According to DFT (PBE), cubic AlAu (space group Pm-3m) has a formation enthalpy of -0.26 eV/atom. Experiment gives AlAu (phase not stated) a formation enthalpy of -18.5 kcal/mol, or -0.401 eV/atom (298 K).
At the DFT (PBE) level, monoclinic TaScO4 (space group P2/c) (in the YTaO4 lattice) shows a mean nearest-neighbour distance of 2.003 Å and a mean distance between the scandium site and the 8 closest atoms of 2.447 Å.
At the DFT (PBEsol) level, tetragonal ordered Hf0.5Ti0.5N (space group P4/mmm) (under 6 GPa pressure) (remark: without LO-TO splitting) shows a highest phonon wavenumber at q = 0 (without LO–TO splitting) of 596 1/cm.
At the DFT (PBE) level, B2 MgLa (space group Pm-3m) (-2% biaxial strain in the (001) plane) shows a cell volume per atom of 30.6 Å^3/atom. In experiments on unstrained MgLa (Pm-3m), the volume is 31.29 Å³/atom (diffraction).
At the rigid-ion Morse (force field) level, Sn2GeSiO8 (space group Pmmm) shows a bulk modulus K of 251 GPa.
At the HSE06@PBE level, tetragonal NaSbO2 (space group P4mm) ((110) in-plane biaxial strain of +2%) shows a theoretical bandgap energy of 1.60 eV.
At the DFT (PBE) level, monoclinic Ni2PdZrSi4 (space group Pm) ((001) in-plane biaxial strain of +3%) shows a theoretical bandgap energy of 0.00 eV.
At the TPSS level, trigonal Ga2InPAs2 (space group P3m1) (remark: doubtful: it includes the strain energy of another functional's geometry) shows a formation enthalpy of -0.25 eV/atom.